DFT-r2SCAN run on rock-salt NaBr finished: theoretical Eg^dir = 4.984 eV; vs expt.: band gap 7.5 eV (NaCl structure)
DFT-r2SCAN run on Zn5CdO6 [P31m] finished: theoretical Eg^dir = 0.910 eV
PBE0 run on CdAg2GeTe2Se2 [C2] finished: theoretical Eg^dir = 1.351 eV
PBE0+SOC run on SnTiZn2O6 [R3] finished: theoretical Eg^dir = 5.492 eV
DFT-HSE06 run on zinc-blende CdS [F-43m] finished: theoretical Eg^dir = 1.898 eV; vs expt.: band gap 2.42 eV (sphalerite, 298 K)
DFT-PBEsol run on GaLaLi2O4 [I-42m], constrained to the Li2LaAlO4 lattice finished: theoretical Eg^dir = 4.407 eV
HSE06+D3(BJ) run on CdI2-type SiS2 [P-3m1] finished: theoretical Eg^dir = 2.894 eV
DFT-HSE06 run on SnS2 [Pnnm] finished: theoretical Eg^dir = 0.927 eV; vs expt.: SnS2 (P-3m1): smallest direct gap 2.88 eV (optical measurement)
DFT-PBEsol run on AlGaCu2OSe3 [P1] (remark: doubtful: the gap is so narrow that the bands may be crossed or inverted) finished: theoretical Eg^dir = 0.078 eV
revM06 run on α-cristobalite GeO2, -1% equibiaxial strain in (100) finished: theoretical Eg^dir = 7.639 eV; vs expt.: unstrained GeO2 (rutile, P42/mnm): band gap 4.68 eV
DFT-HSE06 run on Cu3RbTeSe [P3m1] finished: theoretical Eg^dir = 2.607 eV
DFT-HSE06 run on IrLiRb2Br6 [P-3m1], +2.4% equibiaxial strain in (11-20) finished: theoretical Eg^dir = 3.246 eV
DFT-HSE06 run on Ge2Si [Imm2] finished: theoretical Eg^dir = 1.620 eV
DFT-HSE06 run on ZrHf2S2Se4 [C2/m] finished: theoretical Eg^dir = 1.408 eV, hole eff. mass (directional harmonic avg.) = 0.290 m₀
PBE0-1/3 run on SO3 [P21/c], under biaxial strain of +3% in the (010) plane, other dimensions fixed finished: theoretical Eg^dir = 9.320 eV
HSE06+D3(BJ) run on ZnSiN2 [R3m] finished: theoretical Eg^dir = 2.094 eV
DFT-HSE06 run on Zn5S3SeTe [Imm2] finished: theoretical Eg^dir = 2.099 eV, modulus of rigidity (Hill average) = 30.63 GPa, E_VRH = 79.48 GPa, isotropic Poisson ratio (VRH) = 0.297, longitudinal sound velocity vl (polycrystalline) = 4.754 km/s, polycrystalline transverse sound velocity = 2.553 km/s
GW (G0W0 from r²SCAN) run on HgIn2PbBr4 [C2/m] finished: theoretical Eg^dir = 2.603 eV
B1WC run on KCuCl2 [R-3m], +2% biaxial strain in the (0001) plane finished: theoretical Eg^dir = 4.971 eV
DFT-HSE06 run on PdRb2S2 [Immm], +0.5% uniaxial strain parallel to [100] finished: theoretical Eg^dir = 2.786 eV
DFT-HSE06 run on chalcopyrite SnZnAs2, +1% equibiaxial strain in (001) finished: theoretical Eg^dir = 0.550 eV, strain energy Es = 1.441 meV atom⁻¹, average in-plane normal stress (+ tensile, − compressive) = 0.904 GPa; vs expt.: unstrained SnZnAs2 (I-42d): band gap 0.75 eV
GW (G0W0 from PBE) run on ZnS [P3m1], under biaxial strain of +2.4% in the (0001) plane, other dimensions fixed finished: theoretical Eg^dir = 3.070 eV; vs expt.: unstrained ZnS (β, F-43m): band gap 3.54 eV (300 K)
HISS run on SnSiGe2 [C2/m] finished: theoretical Eg^dir = 0.911 eV
DFT-PBEsol run on WMo3O12 [P1], +1.5% equibiaxial strain in (001) finished: theoretical Eg^dir = 1.291 eV